Computed values

Ca2CdO3 [P-3m1, #164] by HSE06+BSE -> refractive index at 589 nm with excitons 2.161
Sc2RuNi [P4/mmm], at 5 GPa by AM05 -> density of states within about 0.2 eV of the Fermi level 0.409 states/eV per atom
rock-salt InAs [Fm-3m], -4.5% uniaxial strain along [110] by DFT (PBEsol) -> density of states within about 0.2 eV of the Fermi level 0.526 states/eV per atom, mean Fermi velocity 8.380 10⁵ m/s, uniaxial stress, positive in tension -3.113 GPa
Ba4BiAsO8 [Cmmm] by r2SCAN meta-GGA -> theoretical band gap 2.0 eV
Ga2Se2Te [I41md, #109] by PET-OMat-S (machine-learned potential) -> volume 30 Å³ per atom [observed: volume = 28.26 Å³/atom (diffraction)]
Ru2Al3 [I4/mmm, #139] by PET-OMat-S (machine-learned potential) -> lowest optical phonon at the zone centre (negative if imaginary) 142.0 cm⁻¹
Mg3MoO6 [R3, #146] by RS-DDH -> theoretical band gap 4.5 eV
CsCl-type RhIn, -1% biaxial strain in the (001) plane by HSE03 -> volume 16 Å³ per atom [observed: unstrained RhIn (Pm-3m): volume = 16.32 Å³/atom (diffraction)]
Al2Se3 [Cc, #9], +2% biaxial strain in the (001) plane, other dimensions held by r2SCAN meta-GGA -> mean distance to the nearest neighbour 2.369 Å, shortest distance from Al to its first shell of neighbours 2.321 Å, longest distance from Al to its first shell of neighbours 2.466 Å
Hf2SnGeO8 [I-4m2, #119] by r2SCAN meta-GGA -> density 7.598 g/cm³, mean distance to the nearest neighbour 1.883 Å, lattice constant a 6.726 Å, lattice constant c 6.533 Å, mean distance from Ge to its 4 nearest neighbours 1.756 Å, mean distance from Sn to its 4 nearest neighbours 1.919 Å
ScZr4 [I4/m, #87] by HSE06 hybrid DFT -> volume 24 Å³ per atom
Ru2PtAg [Pmmm, #47] by r2SCAN meta-GGA (remark: doubtful: it includes the strain energy of another functional's geometry) -> energy of formation 0.4 eV per atom
Cu2NiSiO4 [P2/m, #10], +0.8% uniaxial strain along [001] by PBE0 -> theoretical band gap 3.7 eV
Ag2CuNbTe4 [P-42m] by r2SCAN meta-GGA -> density 5.963 g/cm³, mean distance to the nearest neighbour 2.636 Å, lattice constant a 6.378 Å, lattice constant c 6.041 Å, mean distance from the Nb site to its 4 nearest neighbours 2.683 Å
MnIrCoGe [F-43m, #216], at 12 GPa by r2SCAN meta-GGA -> volume 12 Å³ per atom
MgAu2F8 [C2/m, #12] by SevenNet-l3i5+D3(BJ) (machine-learned potential) -> volume 14 Å³ per atom [observed: MgAu2F8 (P21/c): volume = 14.02 Å³/atom (diffraction)]
Hg2SnSiSb4 [I-4, #82] by HSE06 hybrid DFT -> volume 32 Å³ per atom
AgCu [Pm-3m, #221] by HSE06 hybrid DFT -> density of states within about 0.2 eV of the Fermi level 0.252 states/eV per atom, mean Fermi velocity 14.60 10⁵ m/s
Ir3Cu [P4/mmm, #123] by r2SCAN meta-GGA -> resistivity at 300 K 6 μΩ cm
Ca3As2P [P-62m, #189] by SevenNet-0 (machine-learned potential) (remark: without LO-TO splitting) -> top optical phonon 389 cm⁻¹
SrRhGe2Si [I4mm, #107] by r2SCAN meta-GGA -> density of states within about 0.2 eV of the Fermi level 0.344 states/eV per atom, Drude plasma energy (mean over directions) 4.495 eV, Drude plasma energy (in the basal plane) 4.208 eV, Drude plasma energy (along c) 5.020 eV, resistivity times mean free path, ρλ (mean over directions) 17.14 10⁻¹⁶ Ω m², resistivity times mean free path, ρλ (in the basal plane) 20.13 10⁻¹⁶ Ω m²
CaMg2PAs [P3m1] by HSE06 hybrid DFT -> elastic Debye temperature 445.6 K
NaHClBr [Cm, #8], +1.5% biaxial strain in the (100) plane by r2SCAN+D3(BJ) -> volume 22 Å³ per atom
Au4CuSi [Cmmm], on the lattice of Au4CuGa by SCAN -> theoretical band gap 0.0 eV